Computed values

Formula  Space group  System  Theory  Remark  Result  expt.
Cd2SSe  P3m1  neutral S-on-Se antisite defect (SSe), 36-atom cell, from the pure elements  r2SCAN+rVV10  doubtful: it includes the strain energy of another functional's geometry  formation energy -0.25 eV  -
SnZrO4  Pmma  -  GGA-PBEsol  -  static dielectric constant 7.3  -
Pt2GeSi  Pmc21  -  LAK  -  calculated band gap 0.00 eV  -
Mo3WTe8  Pmm2  -  rVV10  -  lattice constant a 3.599 Å; lattice constant b 14.24 Å; lattice constant c 6.233 Å  -
ReMoS4  -  neutral vacant Re site (VRe) in a sheet, 36-atom cell  r²SCAN  -  work function 5.04 eV  -
Ge4Si  R-3m  Al on the Si site (AlSi), 1 in 14  r²SCAN  doubtful  substitution energy 0.09 eV  -
Li4PH  I41/a  (001) surface, 6.0 Å film  MS2  -  electron affinity 1.56 eV  -
WHfC  P3m1  -  GGA-PBE  doubtful: it includes the strain energy of another functional's geometry  formation energy -0.44 eV per atom  -
IrPdGe2  Pmc21  (010) surface, 12.4 Å film  GGA-PBEsol  -  work function 4.46 eV  -
InCdScO4  R3m  neutral vacant Cd site (VCd), 28-atom cell  GGA-PBEsol  -  net spin moment of the cell 1.999 μB; largest spin moment on one atom 0.377 μB  -
germanium  -  (111) surface, 16.4 Å film, hydrogen-capped  DFT-LDA  -  surface energy relative to the bulk and H2 molecules 0.171 J/m²  -
PtPdTe2  R3m  (11-20) surface, 4.0 Å film  DFT-LDA  doubtful: it includes the strain energy of another functional's geometry  surface energy 0.86 J/m²  -
CdMgS2  P3m1  -  DFT-LDA  -  calculated widest gap near the Fermi level 1.629 eV; calculated gap between filled and empty levels 1.629 eV  -
Sn5CdO6  Pmm2  N on the O site (NO) (site 1 of 4), 1 in 12  rVV10  -  substitution energy 3.72 eV  -
Mo2S3Te  Cm  -  r2SCAN+D3(BJ)  -  formation energy -0.85 eV per atom  -
WC-type molybdenum phosphide  -  (11-20) surface, 4.9 Å film  GGA-PBE  -  work function 4.75 eV  -
MoSnSrO6  P312  -  PET-OMat-S (machine-learned potential)  -  volume 15.0 Å³ per atom  -
CdMgSe2  R3m  (11-20) surface, 4.3 Å film  HSE  -  ionization energy 6.69 eV  -
GaRu3  P63/mmc  (0001) surface, 6.5 Å film  PET-OMAD-S (machine-learned potential)  -  surface energy 1.98 J/m²  -
beta-mercury  -  (110) surface, 13.4 Å film  DFT-LDA  -  density of states within about 0.2 eV of the Fermi level 0.230 states/eV per atom  -
L10 NiMn  P4/mmm  (110) surface, 6.1 Å film  GGA-PBE  -  density of states within about 0.2 eV of the Fermi level 0.750 states/eV per atom; spin polarisation near the Fermi level -27.64 %; largest spin moment on one atom 3.758 μB  -
Al3Ni2Pt  Cmmm  -  rev-vdW-DF2  -  calculated band gap 0.00 eV  -
RuCu2Al6  P-3m1  (10-10) surface, 3.5 Å film  GGA-PBE  doubtful  density of states within about 0.2 eV of the Fermi level 0.453 states/eV per atom  -
FeB-type titanium monosilicide  -  (010) surface, 7.2 Å film  GGA-PBE  -  density of states within about 0.2 eV of the Fermi level 0.678 states/eV per atom  -
SiGe  P3m1  P on the Ge site (PGe) (site 1 of 3), 1 in 12  GGA-PBE  doubtful: it includes the strain energy of another functional's geometry  substitution energy 0.27 eV  -
AlGa5P6  P1  neutral interstitial Cu atom (Cu_i), 24-atom cell, from the pure elements  RPBE  doubtful: it includes the strain energy of another functional's geometry  formation energy 2.35 eV  -
ZnHgCdS3  P3m1  -  MACE-MPA-0 (machine-learned potential)  -  formation energy -0.50 eV per atom  -
AgRbF3  Pm-3m  neutral vacant F site (VF), 35-atom cell, from the pure elements  DFT-LDA  -  formation energy 2.49 eV  -
VNbN2  P-6m2  (11-20) surface, 7.2 Å film  PET-OMat-S (machine-learned potential)  -  surface energy 2.14 J/m²  -
Nb2Ti2CN3  I4/mmm  -  MACE-MPA-0 (machine-learned potential)  -  transverse speed of sound in a polycrystal 4.697 km/s; elastic Debye temperature 716.1 K  -
InYN2  I41/amd  (001) surface, 7.0 Å film  HSE  doubtful: the step to a band edge, which was taken from another method's bands, may not hold here  ionization energy 4.20 eV  -
Ga2TeSe  P3m1  two-dimensional crystal, 4 layers  HSE06@PBE  -  calculated band gap 0.90 eV  GaTe0.5Se0.5 (alloy, monoclinic, C2/m): band gap = 1.8 eV (nanostructure, photoluminescence)